DFT results

CrGaIrRu (space group F-43m), (110) face, 6.3 Å thick layer; LDA (remark: not the ground state); calculated band-gap energy: 0.00 eV
CoSe (space group R-3m), sheet, 2 layers; r²SCAN; calculated band-gap energy: 0.00 eV
AgGeSe4Sn (space group C2); LDA; calculated band-gap energy: 0.00 eV
C3MoTi2 (space group Pnma); HSE06; calculated band-gap energy: 0.00 eV
Cu5Pd4 (space group Immm), (010) face, 8.0 Å thick layer; TASK; calculated band-gap energy: 0.00 eV
AuLaSi (space group Cmcm); GGA-PBEsol; calculated band-gap energy: 0.00 eV
B2 ScIr (space group Pm-3m); LDA; calculated band-gap energy: 0.00 eV
RbKSc2As2O (space group I4mm), (100) surface, 4.3 Å film; GGA-PBEsol; calculated band-gap energy: 0.88 eV
TlFeBr3 (space group Pnma); HSE06 (remark: doubtful); calculated band-gap energy: 2.81 eV
Nb3Ni2 (space group I4/mmm), (110) surface, 4.5 Å film; HSE06; calculated band-gap energy: 0.00 eV
ordered PtSn0.5Ge0.5Se (space group P21); GLLB-SC; calculated band-gap energy: 0.17 eV
KNaO2Zn (space group C2/c), (001) face, 6.7 Å thick layer; HSE12; calculated band-gap energy: 3.36 eV
Ba3O2P2Se6 (space group P-3m1); revTPSS; calculated band-gap energy: 1.25 eV
IrLa3Ni2Sn3 (space group P-62m), (10-10) face, 12.8 Å thick layer; r²SCAN; calculated band-gap energy: 0.00 eV
InSn2, film with its surfaces parallel to the (001) planes, thickness ≈ 7 Å; sX-LDA; calculated band-gap energy: 0.00 eV
MnP-type zirconium monotelluride, (110) face, 10.0 Å thick layer; v2-sregTM; calculated band-gap energy: 0.00 eV
Sn2HfF8 (space group C2/m), sheet, 1 layer; HSE06; calculated band-gap energy: 5.90 eV
ordered HgS0.75Te0.25 (space group Pm); HISS; calculated band-gap energy: 0.28 eV
Bi3Ge2O10Sb (space group P1); GW (G0W0@r²SCAN); calculated band-gap energy: 3.75 eV
iron(II) niobate (FeNb2O6) (space group C2/m), (010) face, 7.5 Å thick layer; HSEsol; calculated band-gap energy: 2.65 eV; vs lab value: bulk FeNb2O6 (columbite, Pbcn): band gap = 2.08 eV (Fe2+ to Nb5+ charge transfer)
Pd4RhY5 (space group P4/mmm), (110) face, 4.9 Å thick layer; r²SCAN; calculated band-gap energy: 0.00 eV
ordered Cu3VS2Te0.5Se1.5 (space group Cm); HSE06; calculated band-gap energy: 1.65 eV
Ba2Ca4Sr3 (space group C2/m); HSE06; calculated band-gap energy: 0.00 eV
Ag3AuBa3 (space group C2/m), (001) face, 15.9 Å thick layer; r²SCAN; calculated band-gap energy: 0.00 eV
strontium iron niobate (Sr2FeNbO6) (space group P21/c); r²SCAN (remark: not the ground state); calculated band-gap energy: 1.02 eV; vs lab value: Sr2FeNbO6 (cubic double perovskite, Fm-3m): band gap = 2.06 eV
As2BeK2Rb2, film with its surfaces parallel to the (11-20) planes, thickness t ≈ 8 Å (ordered-cell indices); HISS; calculated band-gap energy: 0.89 eV
Ag2MgSe4Sn (space group C2); PBE0; calculated band-gap energy: 1.99 eV
Au2BiSn (space group Pmmn); HISS+SOC; calculated band-gap energy: 0.00 eV
Sc4InAl, (11-20) film, about 7 Å thick; LDA; calculated band-gap energy: 0.00 eV
La2Mn2O3Se2 (space group I4/mmm); HSE06 (remark: not the ground state; doubtful); calculated band-gap energy: 1.86 eV; vs lab value: optical gap = 1.38 eV (powder, absorption onset)
ordered In0.6Al0.4P0.6Sb0.4 (space group Imm2); PBEsol+D3(BJ); calculated band-gap energy: 0.55 eV
ordered Mg0.75Zn0.25O (space group P4/nmm); HSE06; calculated band-gap energy: 4.48 eV